First-principles data

formula  space group  method  result  experiment
NdRu2P2  I4/mmm  r2SCAN  G-modulus 69.3 GPa; modulus of elasticity in tension 171 GPa; Poisson's ratio (μ) 0.23; density ρ 8.03 g/cm³; bulk modulus −V(∂P/∂V) 70.5 GPa; A^U 3.8  -
Ti7VN8  Fm-3m  r2SCAN  interband contribution to ε2 at 3 eV 3.0; interband contribution to ε2 at 5 eV 6.7  -
PbIn2I8  C2/m  r2SCAN+rVV10 shifted to the HSE06 gap  long-wavelength refractive index 2.17; high-frequency dielectric constant 4.71; n at 589 nm 2.30; zero-frequency electronic birefringence Δn(0) 0.101; 589 nm birefringence 0.124; absorption threshold for vertical transitions at α = 1 μm⁻¹ 2.80 eV  -
Pr3Co3Ga  Cmcm  r2SCAN  density of states at the Fermi energy 0.66 per eV per atom  -
ThCo5  P6/mmm  r2SCAN  mean atomic volume 14.1 Å^3/atom  volume 14.43 Å³/atom (diffraction)
KCdUCl6  P-31c  r2SCAN+U  mean K Bader volume 22.7 Å3; mean Cd Bader volume 16.0 Å3; mean U Bader volume 22.0 Å3; mean Cl Bader volume 36.0 Å3  -
ScAu  Pnma  r2SCAN  interband contribution to ε2 at 0.5 eV 67; interband contribution to ε2 at 0.75 eV 46; interband contribution to ε2 at 1 eV 32; interband contribution to ε2 at 1.25 eV 25; interband contribution to ε2 at 1.5 eV 20; interband contribution to ε2 at 2 eV 14  -
ordered Mg2.75Zn2.25Ag  Cmmm  r2SCAN  formation enthalpy -0.08 eV/atom  -
(C6H10N2)Cl2  P-1  r2SCAN + spin-orbit coupling  magnitude of the valence-band spin splitting 0.00 meV; spin-splitting coefficient αVB 0.00 eV Å; SOC-induced conduction-band spin splitting 0.00 meV; coefficient α of the linear-in-k spin splitting in the conduction band 0.00 eV Å  -
SrSn3Br8  R-3m  HSE06  calculated minimum direct band gap 3.16 eV; calculated band-gap energy (incl. SOC) 2.86 eV; calculated minimum direct band gap with spin-orbit coupling 3.09 eV  -
Hf2Mn  Fd-3m  r2SCAN  density of states at the Fermi energy 0.71 per eV per atom  -
Ba4CaZn  P4/mmm  r2SCAN  calculated energy band gap 0.00 eV  -